ZrNb₄C₂N₃ (space group R3m), ε_biax = -0.8% in the (0001) plane by PET-MAD-S 1.6 (machine-learned potential) -> volume 11.3 Å³/atom
Al₁₀P₈SbAs (space group Pm) by PBE -> volume 21.9 Å³/atom
ZnS (space group P6₃/mmc) by LDA -> volume 15.8 Å³/atom; vs lab value: ZnS (4-layer polytype, P63mc): volume = 19.81 Å³/atom (diffraction)
W by PBEsol -> volume 15.7 Å³/atom; vs lab value: volume = 15.85 Å³/atom (298 K, diffraction)